DFT results

## Zr₂CaSrO₆ [P4/mmm]
HSE06@PBE results
calculated minimum vertical band gap: 5.609 eV

## Na3OCl [Pm-3m], -1% biaxial strain in the (111) plane
PBEsol+D3(BJ) results
average volume per atom: 16.9 Å3/atom
experimental value: unstrained Na3OCl (Pm-3m): volume 18.18 Å³/atom (diffraction)